First-principles data

orthorhombic ordered Ge₀.₁₂₅Si₀.₈₇₅ (#35) by HSE (remark: doubtful: it includes the strain energy of another functional's geometry) -> formation energy per atom 0.12 eV per atom
orthorhombic HfZr₂N (#71) by HSE -> density of states within about 0.2 eV of the Fermi energy 0.374 states/eV per atom, average Fermi velocity 4.883 10⁵ m/s, Hill-averaged shear modulus G_H 64.53 GPa, modulus of elasticity (Hill average) 169.5 GPa, Poisson's ratio (Voigt–Reuss–Hill average) 0.314, v_L (polycrystal) 5.243 km s⁻¹
K2BaMnBr6 (P-3m1) by GGA-PBEsol -> net spin moment 0.50 μB/atom
tetragonal Ba₂AlO₃Cl (#129) by GGA-PBEsol -> calculated E_g (direct) 3.584 eV
Ta2ZrTiN4 (Cmmm) by LAK -> calculated electronic band gap 0.00 eV
tetragonal NbAu₆Ga (#123) by MACE-MPA-0 (machine-learned potential) -> formation energy per atom 0.02 eV per atom
D022 VAl₃ (#139), -0.5% (110) biaxial strain by r2SCAN-L -> volume 14.2 Å3/atom
rhombohedral B₄P₂AsSb (#160), P = 3 GPa by r²SCAN -> volume 13.5 Å3/atom
Co2AlGe2 (P-3m1), +2% biaxial strain in the (0001) plane, other dimensions held by SCAN -> density of states within about 0.2 eV of the Fermi energy 0.366 states/eV per atom
B11 TiAg by optB88-vdW -> volume 17.2 Å3/atom [lab value: TiAg (P4/mmm): volume = 17.17 Å³/atom (diffraction)]
trigonal ordered Mg₀.₅Hg₀.₅Se₀.₇₅Te₀.₂₅ (#156), +2% (0001) biaxial strain by r2SCAN+D4 -> energy difference ΔE with respect to the unstrained lattice 5.581 meV atom⁻¹, average in-plane normal stress (+ tensile, − compressive) 1.537 GPa
cubic Ba₂AuP (#225), +1.5% (111) biaxial strain by HISS+SOC -> calculated electronic band gap 1.07 eV
SrIrGe2 (R-3m), +2.25% biaxial strain in the (0001) plane by r²SCAN -> density of states within about 0.2 eV of the Fermi energy 0.648 states/eV per atom, average Fermi velocity 3.996 10⁵ m/s, energy difference ΔE with respect to the unstrained lattice 14.89 meV atom⁻¹, average in-plane normal stress (+ tensile, − compressive) 5.073 GPa
orthorhombic MnCu₅ (#65) by MS-B86bl -> density of states within about 0.2 eV of the Fermi energy 0.375 states/eV per atom, near-E_F spin polarization -17.20 %, maximum site-projected spin moment 3.899 μB
cubic TiIrCu₄ (#216) by r²SCAN -> density of states within about 0.2 eV of the Fermi energy 0.776 states/eV per atom, direction-averaged ω_p 3.206 eV, orientation-averaged ρλ product 11.50 10⁻¹⁶ Ω m²
B2NP (I-42d), -3.6% biaxial strain in the (001) plane by SevenNet-l3i5 (machine-learned potential) -> energy difference ΔE with respect to the unstrained lattice 30.14 meV atom⁻¹, average in-plane normal stress (+ tensile, − compressive) -16.16 GPa
tetragonal ZrAgGa₂ (#123), P = 6 GPa by GGA-PBEsol (remark: without LO-TO splitting) -> ω_max(Γ) 244 cm⁻¹
TiVGe (P4/nmm) by SevenNet-0 (machine-learned potential) -> wavenumber of the lowest-lying optical phonon at the Brillouin zone centre (negative if imaginary) 104.5 cm⁻¹
Na3BaCa2P2Sb (Amm2) by GGA-PBEsol -> v_L (polycrystal) 4.667 km s⁻¹, v_t (polycrystal) 2.800 km s⁻¹, Debye temperature from elastic constants 311.9 K
monoclinic ordered In₀.₇₅Al₀.₂₅N (#6) by r²SCAN -> volume 14.2 Å3/atom
ZnHgO2 (C2/c), -4.5% biaxial strain in the (001) plane, other dimensions held by DFT-LDA -> calculated E_g (direct) 1.159 eV
trigonal ordered Mg₀.₂₅Zn₀.₇₅Se₀.₅Te₀.₅ (#156), P = 2 GPa by TASK -> calculated electronic band gap 2.30 eV
monoclinic TiAu₂ (#10) by HISS -> density of states within about 0.4 eV of the Fermi energy 0.289 states/eV per atom, near-E_F spin polarization -0.12 %, maximum site-projected spin moment 1.577 μB
tetragonal CaZn₃Te₄ (#115) by r²SCAN -> calculated E_g (direct) 1.734 eV